Calculations on AgCdScSe3 in Cm with GGA-PBEsol yield a volume of 27.1 Å³ per atom.
Calculations on In4Sn in C2/m (+1.5% biaxial strain in the (001) plane) with HSE06 yield a volume of 27.4 Å³ per atom.
Experiment gives MgLiVO4 (Cmcm) a volume of 10.80 Å³/atom (293 K, diffraction). With r²SCAN, we obtain for MgLiVO4 in Cmcm a volume of 10.7 Å³ per atom.
In experiments on PtS2 (P-3m1), the volume is 18.26 Å³/atom (diffraction). Calculations on 1T-platinum disulfide with HSE06+D3(BJ) yield a volume of 17.0 Å³ per atom.
Calculations on ordered FeSn0.5Ge0.5 in Fm-3m with SevenNet-0 (machine-learned potential) yield a volume of 14.1 Å³ per atom.
Experiment gives LiZnN (F-43m) a volume of 9.67 Å³/atom (diffraction). With PET-OMAD-S (machine-learned potential), we obtain for lithium zinc nitride in F-43m a volume of 9.5 Å³ per atom.
Calculations on Cs2KCo3Se6 in C2/m (-2.4% biaxial strain in the (100) plane) with GGA-PBEsol yield a volume of 21.5 Å³ per atom.
Calculations on BaSrCa2N8 in P2 with HSE06 yield a volume of 15.0 Å³ per atom.
With r²SCAN, we obtain for ZnNi2Ga in P4/mmm a volume of 11.8 Å³ per atom.
Calculations on OsSi4P4 in P1 with PET-OMat-S+D3(BJ) (machine-learned potential) yield a volume of 16.6 Å³ per atom.
In the lab, Bi2O3 (P-421c) shows a volume of 16.91 Å³/atom (diffraction). With r²SCAN, we obtain for β-bismuth oxide a volume of 17.4 Å³ per atom.
Calculations on TaCo3Al2 in P4/mmm with optB88-vdW yield a volume of 12.4 Å³ per atom.